crystal, space group, system, method, remark, result, expt.
MoCo8, "I4/mmm, tetragonal", -, DFT (PBEsol), -, magnetization M 1.0 μB per atom, -
InGaZnO4, R3m, at 8 GPa, TASK, -, theoretical band-gap energy 2.8 eV, InGaZnO4 (R-3m) at ambient pressure: band gap 3.5 eV (single crystal)
TaSnSe2, "P-6m2, hexagonal", -1.5% uniaxial strain along [1-100], r2SCAN meta-GGA, -, "near-Fermi-level density of states (DOS, window half-width ≈ 0.2 eV) 0.386 states/eV per atom; mean magnitude of the group velocity on the Fermi surface 5.510 10⁵ m/s; strain energy 1.912 meV atom⁻¹; stress along the uniaxial loading direction (positive for tension) -1.846 GPa", -
Ca2Al2Se5, P-3m1, -, SevenNet-l3i5+D3(BJ) (machine-learned potential), -, ΔHf -1.3 eV atom⁻¹, -
Be3CdSe2Te2, "Fmm2, orthorhombic", -, PBEsol+D3(BJ), -, hole effective mass mh* harmonically averaged over directions 0.276 m₀, -
MgGa2PbN4, I-42m, -, r2SCAN meta-GGA, -, electron effective mass m* 0.12 m₀, -
Si2SnGe, "Cc, monoclinic", +1% uniaxial strain along [001], HSEsol, -, cell volume per atom 24 Å^3/atom, -
TiV4Mo3, "P4/mmm, tetragonal", -, HSE06 hybrid DFT, -, "near-Fermi-level density of states (DOS, window half-width ≈ 0.2 eV) 0.984 states/eV per atom", -
Cd2TiO4, "C2/m, monoclinic", -, r²SCAN+rVV10, -, ΔHf -2.1 eV atom⁻¹, -
CdHgZnS3, Cm, -, DD-r²SCANH, -, theoretical band-gap energy 2.0 eV, -
InAl3N3As, "R3m, rhombohedral", "+1.5% biaxial strain in the (0001) plane, other dimensions held", MACE-MPA-0 (machine-learned potential), -, lowest optical-branch frequency at the BZ center (negative for an imaginary mode) 72.97 cm-1, -
AuIn2, Fm-3m, -, DFT (PBEsol), -, resistivity ρ at 300 K 8 micro-ohm cm, "resistivity 8 μΩ cm (295 K, quoted from Jan et al.)"
SrAgIn, "Imm2, orthorhombic", -0.75% biaxial strain in the (001) plane, HSE06 hybrid DFT, -, cell volume per atom 28 Å^3/atom, -
Ca3Zn3BiSb2H3, "R3, rhombohedral", -, DFT (PBEsol), -, polycrystalline longitudinal sound velocity 4.034 km s⁻¹; S-wave velocity of the polycrystalline material 2.352 km s⁻¹; elastic-constant Debye temperature TD 289.8 K, -
Ga4AlNAs4, "R3m, rhombohedral", -, r2SCAN meta-GGA, without LO-TO splitting, maximum zone-center phonon frequency (no LO-TO splitting) 695 cm-1, -
Nb4GaSi, "I422, tetragonal", on the lattice of Zr4GaSi, r2SCAN meta-GGA, without LO-TO splitting, maximum zone-center phonon frequency (no LO-TO splitting) 283 cm-1, -
MgO, "P6_3mc, hexagonal", -, HSE03, -, theoretical band-gap energy 5.0 eV, "MgO (magnesia, Fm-3m): band gap 7.8 eV"
Nb2TiSiC4, "P3m1, trigonal", +0.8% uniaxial strain along [11-20], r2SCAN meta-GGA, -, "near-Fermi-level density of states (DOS, window half-width ≈ 0.2 eV) 0.428 states/eV per atom; strain energy 0.413 meV atom⁻¹; stress along the uniaxial loading direction (positive for tension) 1.368 GPa", -
Ca2GaIO6, "R3, rhombohedral", -, DFT (PBEsol), doubtful, hole effective mass mh* harmonically averaged over directions 3.240 m₀, -
CaMg5As4, "P-3m1, trigonal", "-4.5% biaxial strain in the (10-10) plane, other dimensions held", r2SCAN meta-GGA, without LO-TO splitting, maximum zone-center phonon frequency (no LO-TO splitting) 321 cm-1, -
La2Ag4ZnIn3, "Amm2, orthorhombic", +4.5% shear strain between [100] and [010], r2SCAN meta-GGA, -, lowest optical-branch frequency at the BZ center (negative for an imaginary mode) 20.85 cm-1, -
AgIrS2, "R3m, rhombohedral", -, r2SCAN meta-GGA, without LO-TO splitting, maximum zone-center phonon frequency (no LO-TO splitting) 342 cm-1, -
Y2Sc2AlN5, "R3m, rhombohedral", -, PET-OMat-S (machine-learned potential), -, lowest optical-branch frequency at the BZ center (negative for an imaginary mode) 97.79 cm-1, -
SrMgCu, P4/nmm, -, PET-OMAD-S (machine-learned potential), -, lowest optical-branch frequency at the BZ center (negative for an imaginary mode) 84.78 cm-1, -